Simulation summary

Calculations on double perovskite WCoSr<sub>2</sub>O<sub>6</sub> (I4/m, No. 87) with LDA (remark: doubtful) yield a density of states within about 0.2 eV of the Fermi energy of 0.245 states/eV per atom and an electron spin polarization in an energy window around E<sub>F</sub> of 66.89 %. With r2SCAN, we obtain for 8H-ZnS (P63mc) a mean atomic volume of 20 Å^3/atom. In experiments on ZnS (P63mc), the volume is 19.71 Å³/atom (8-layer polytype, diffraction). With r2SCAN, we obtain for Pt<sub>3</sub>PdSi<sub>4</sub> (Amm2, No. 38) a density of states within about 0.2 eV of the Fermi energy of 0.125 states/eV per atom. Calculations on PbMn (P2<sub>1</sub>3, No. 198) with PBEsol (remark: doubtful) yield a density of states within about 0.2 eV of the Fermi energy of 0.925 states/eV per atom.